Simulation summary

BaHgAsF (P4/nmm) by HSE06 -> calculated band-gap energy 0.00 eV
arsenic trifluoride (Ama2) by GW (G0W0 from HSE06) -> calculated band-gap energy 9.51 eV
ordered InCuHfSe2.5S0.5 (Pm), +1.5% uniaxial strain along [100] by HSE06 -> calculated band-gap energy 0.95 eV
Fe2RuNi2Cu (C2), spins up-up-down by HSEsol -> calculated band-gap energy 0.00 eV
SrPd5Ga2 (Immm), +2.4% biaxial strain in the (100) plane, other dimensions held by HSE06 -> calculated band-gap energy 0.00 eV
NiRu5W2 (Amm2), -2% biaxial strain in the (001) plane by PBEsol -> calculated band-gap energy 0.00 eV
Ru3Mo2Nb (P-6m2) by WC -> calculated band-gap energy 0.00 eV
MnRb3O4 (I-42m) by r2SCAN -> calculated band-gap energy 1.95 eV
Ag2SnSbTe4 (P2/m) by rMS-RPBEl -> calculated band-gap energy 0.00 eV
RbBr3 (R-3m) by r2SCAN0 -> calculated band-gap energy 4.24 eV
Al9Co2Sr (P6/mmm) by BEEF-vdW -> calculated band-gap energy 0.00 eV [measured: band gap = 0 eV (a metal, no gap)]
Tl2GeI4 (I4/mmm) by GW (G0W0 from HSE06) -> calculated band-gap energy 1.24 eV
beta-lead dioxide by r2SCAN+rVV10 -> calculated band-gap energy 0.00 eV [measured: optical gap = 1.7 eV (β)]
Sn2Pb3SeTe4 (Imm2) by mTASK -> calculated band-gap energy 0.99 eV
Pt5CuP (P4/mmm), -2.4% uniaxial strain along [100] by WC -> calculated band-gap energy 0.00 eV
coesite (silica), -1% biaxial strain in the (100) plane by HSE06 -> calculated band-gap energy 7.70 eV [measured: unstrained SiO2 (amorphous, fused silica): band gap = 9.0 eV (298 K)]